Computed values

half-Heusler ScPdSb [F-43m] | DFT-PBEsol | average volume per atom: 20.8 Å3/atom
cubic ceric oxide, at 10 GPa | DFT (r2SCAN) | harmonic mean of the directional hole effective masses: 1.321 m0
γ-titanium monoaluminide [P4/mmm], -1.6% uniaxial strain along [110] | DFT-PBEsol | electronic density of states near the Fermi level (within about 0.2 eV): 0.912 states/eV per atom | ⟨v$_{F}$⟩: 3.695 10⁵ m/s | isotropically averaged Drude plasma energy: 5.006 eV | directionally averaged resistivity–mean free path product: 8.417 10⁻¹⁶ Ω m² | elastic strain energy: 1.249 meV/atom | stress along the uniaxial loading direction (positive for tension): -1.535 GPa
NbRh$_{2}$Al [P4/mmm] | DFT-PBEsol | elastic Debye temperature θ$_{D}$: 476.3 K
MgO [Fm-3m], +1.12% shear strain between [001] and [110] | DFT-PBEsol | Voigt–Reuss–Hill shear modulus: 124.8 GPa | polycrystalline Young's modulus (Hill): 296.2 GPa | elastic strain energy: 0.523 meV/atom | shearing stress (τ): 1.615 GPa | Poisson's ratio ν$_{H}$ in the Hill approximation: 0.186; vs measured: unstrained MgO (cubic, Fm-3m): Young's modulus 320 GPa; unstrained MgO (periclase, Fm-3m): shear modulus 130.8 GPa (298 K); unstrained MgO (rock salt, Fm-3m): Poisson's ratio 0.18 (293 K)
GaAl2As2Sb [I-4m2] | DFT-PBEsol | bulk modulus: 64 GPa
rock-salt calcium monoselenide | DFT-PBEsol | aggregate compressional wave velocity V$_{P}$: 5.022 km/s | polycrystalline shear wave velocity: 2.984 km/s | elastic Debye temperature θ$_{D}$: 335.3 K
Cr2B [I4/mcm] | PET-OMAD-S (machine-learned potential) | c$_{44}$: 194.4 GPa | Poisson's ratio ν$_{H}$ in the Hill approximation: 0.236 | aggregate compressional wave velocity V$_{P}$: 8.428 km/s | polycrystalline shear wave velocity: 4.956 km/s | elastic Debye temperature θ$_{D}$: 782.6 K; vs measured: Cr2B (Cr2B intermetallic, Fddd): Debye temperature 804 K (calorimetric, heat capacity)
RhCuAl$_{2}$ [P4/mmm] | DFT-PBE | E$_{f}$: -0.64 eV per atom
AlB$_{3}$P$_{4}$ [P-43m] | DFT-PBEsol | E$_{f}$: -0.21 eV per atom
zinc-blende ZnSe [F-43m] | PBE+SOC | calculated direct gap E$_{g}$,dir: 1.224 eV; vs measured: band gap 2.82 eV (zincblende, 0 K)
Nb$_{3}$Sb [Pm-3n] | DFT-PBEsol | bulk modulus: 188 GPa